According to r2SCAN+U, Rb₂NaCeF₆ [Fm3̄m] (remark: the magnetic order is undecided) has a total magnetic moment per atom of 0.10 Bohr magnetons per atom.
According to DFT-r2SCAN, Ta₃Be₂Si [Cmcm] has a total magnetic moment per atom of 0.00 Bohr magnetons per atom.
At the DFT-r2SCAN level, Ba₈O(O₂)₇ [C2/m] shows a total magnetic moment per atom of 0.00 Bohr magnetons per atom.
According to DFT-r2SCAN, Sn₃SiO₄(PO₄)₂ [P1] has a total magnetic moment per atom of 0.00 Bohr magnetons per atom.
At the DFT-r2SCAN level, LiSiB [P6₃mc] shows a total magnetic moment per atom of 0.00 Bohr magnetons per atom.
At the r2SCAN+U+rVV10 level, Cr₅Si₂O₁₂ [P1̄] shows a total magnetic moment per atom of 0.00 Bohr magnetons per atom.
According to DFT-r2SCAN, Hf₂Re [Cmcm] has a total magnetic moment per atom of 0.00 Bohr magnetons per atom.
At the DFT-r2SCAN level, NbMoNi₃Si [R3m] shows a total magnetic moment per atom of 0.27 Bohr magnetons per atom.
At the DFT-r2SCAN level, Na₂DyTcO₆ [P2₁/c] (remark: 4f moments left out) shows a total magnetic moment per atom of 0.00 Bohr magnetons per atom.
According to DFT-r2SCAN, VMoAl₃Si [Pc] has a total magnetic moment per atom of 0.00 Bohr magnetons per atom.
At the r2SCAN+rVV10 level, BaAc7Sb5Te2Se [P4/mmm] shows a total magnetic moment per atom of 0.00 Bohr magnetons per atom.
At the DFT-r2SCAN level, Zn₂AlO₃F [P4₁] shows a total magnetic moment per atom of 0.00 Bohr magnetons per atom.
At the r2SCAN+U+rVV10 level, Ni₂GeRe₂TeO₁₄ [P3̄1c] shows a total magnetic moment per atom of 0.00 Bohr magnetons per atom.
At the DFT-r2SCAN level, Zr3GeO8 [P-43m] shows a total magnetic moment per atom of 0.00 Bohr magnetons per atom.
At the r2SCAN+rVV10 level, Ruddlesden–Popper Cs₂SnI₂Cl₂ shows a total magnetic moment per atom of 0.00 Bohr magnetons per atom.
According to DFT-r2SCAN, CoPt₃ [Pm3̄m] has a total magnetic moment per atom of 0.77 Bohr magnetons per atom. Measurements on it find a saturation moment per atom of 0.7 μB.
At the DFT-r2SCAN level, FeNiPt [Cmcm] shows a total magnetic moment per atom of 1.46 Bohr magnetons per atom.
At the DFT-r2SCAN level, Heusler Ru2TiSn [Fm-3m] shows a total magnetic moment per atom of 0.00 Bohr magnetons per atom.
At the SCAN level, Tl₂Mg₁₂Cd₄InAlSe₁₈ [Pm] shows a total magnetic moment per atom of 0.00 Bohr magnetons per atom.
At the DFT-HSE06 level, Ca3(PO4)2 [R-3m] shows a total magnetic moment per atom of 0.00 Bohr magnetons per atom.
At the DFT-r2SCAN level, B₁₃C₃N₁₂ [P3̄m1] shows a total magnetic moment per atom of 0.00 Bohr magnetons per atom.
According to DFT-r2SCAN, Tl₂Ni₂O₇ [Fd3̄m] has a total magnetic moment per atom of 0.00 Bohr magnetons per atom.
According to DFT-r2SCAN, Sc₁₀C₄O₇ [P1̄] has a total magnetic moment per atom of 0.00 Bohr magnetons per atom.
At the r2SCAN0 level, Ba4ZrO6 [R-3c] shows a total magnetic moment per atom of 0.00 Bohr magnetons per atom.
At the DFT-r2SCAN level, TaMnCoAl [F4̄3m] shows a total magnetic moment per atom of 0.00 Bohr magnetons per atom.
According to HSE06+D3, YbCl₂ [P3̄m1] has a total magnetic moment per atom of 0.00 Bohr magnetons per atom.
According to r2SCAN+rVV10, AlV₂O₆F·2H₂O [C2/m] has a total magnetic moment per atom of 0.00 Bohr magnetons per atom.
According to DFT-r2SCAN, beta-Hf has a total magnetic moment per atom of 0.00 Bohr magnetons per atom.
According to DFT-HSE06, BiSbF8 [P-1] has a total magnetic moment per atom of 0.00 Bohr magnetons per atom.
At the DFT-r2SCAN level, Ba₂Gd₂Co₆B₆Br [I4/mmm] (remark: the magnetic order is undecided) shows a total magnetic moment per atom of 0.00 Bohr magnetons per atom.
At the DFT-r2SCAN level, Ba₃Cu₂Sc₂O₅Se₂ [I4/mmm] shows a total magnetic moment per atom of 0.00 Bohr magnetons per atom.
At the r2SCAN+U level, Y₈CdMn₇O₂₄ [P1̄] shows a total magnetic moment per atom of 0.68 Bohr magnetons per atom.